{"compound": "Al3GaInSb5", "space_group": "Imm2, orthorhombic", "method": "DFT-PBEsol", "harmonic mean of the directional hole effective masses [m0]": 0.109, "Hill-averaged shear modulus GH [GPa]": 27.41, "polycrystalline Young's modulus (Hill) [GPa]": 69.73, "VRH Poisson's ratio": 0.272, "calculated Vickers hardness (empirical relation) [GPa]": 4.139}
{"compound": "TiZr2Mg", "space_group": "P4/mmm, tetragonal", "method": "PET-MAD-S 1.6 (machine-learned potential)", "bulk modulus K [GPa]": 68}
{"compound": "Cd4PbSe5", "space_group": "Imm2, orthorhombic", "method": "GLLB-SC", "me* [m0]": 0.63}
{"compound": "WTi", "space_group": "Cmmm, orthorhombic", "method": "DFT (r2SCAN)", "mean density of states in a window of roughly ±0.2 eV centred on EF [states/eV per atom]": 1.314, "average Fermi velocity [10⁵ m/s]": 4.154, "free-carrier plasma energy averaged over all directions [eV]": 6.843, "(ρλ)_avg over directions [10⁻¹⁶ Ω m²]": 5.245}
{"compound": "Rb2SiSe3", "space_group": "P-1, triclinic", "method": "DFT (r2SCAN)", "static dielectric constant": 7.4}
{"compound": "AgCuSb", "space_group": "P4/nmm", "method": "DFT (r2SCAN)", "V/N [Å^3/atom]": 18.8}
{"compound": "LaBr2", "space_group": "R3m", "method": "optB88-vdW", "V/N [Å^3/atom]": 33.6, "experiment": "LaBr2 (P63/mmc): volume 33.71 Å³/atom (diffraction)"}
{"compound": "Pb3SnS4", "space_group": "C2/m", "method": "SevenNet-l3i5 (machine-learned potential)", "min. optical phonon freq. at Γ (imag. as negative) [cm⁻¹]": -29.95}
{"compound": "Ga2InBP4", "space_group": "R3m, rhombohedral", "method": "DFT-PBEsol", "min. optical phonon freq. at Γ (imag. as negative) [cm⁻¹]": 49.41}
{"compound": "beta-V2O5", "space_group": "P21/m", "system": "-1.2% biaxial strain in the (001) plane", "method": "DFT (LDA)", "strain energy [meV/atom]": 3.039, "⟨σ∥⟩ (tension positive) [GPa]": -3.781}
{"compound": "MgZrF6", "space_group": "Fm-3m", "method": "DFT (LDA)", "E_form [eV/atom]": -3.92}
{"compound": "In2HgSrGe", "space_group": "I4mm, tetragonal", "system": "-0.8% biaxial strain in the (110) plane", "method": "PET-MAD-S 1.6 (machine-learned potential)", "min. optical phonon freq. at Γ (imag. as negative) [cm⁻¹]": 30.76}
{"compound": "ZnPb3Se2Te2", "space_group": "R-3m, rhombohedral", "method": "hybrid DFT (HSE06)", "V/N [Å^3/atom]": 28.9}
{"compound": "LiAgTe", "space_group": "P-6m2", "method": "DFT (LDA)", "V/N [Å^3/atom]": 23.9}
{"compound": "BiNbO4", "space_group": "C2/c", "system": "-2% biaxial strain in the (001) plane", "method": "MS1", "computed energy gap [eV]": 2.81, "experiment": "unstrained BiNbO4 (phase not stated): band gap 2.6 eV"}
{"compound": "PbBrI", "space_group": "P2_1/m, monoclinic", "system": "+2% biaxial strain in the (100) plane", "method": "rVV10", "V/N [Å^3/atom]": 40.5}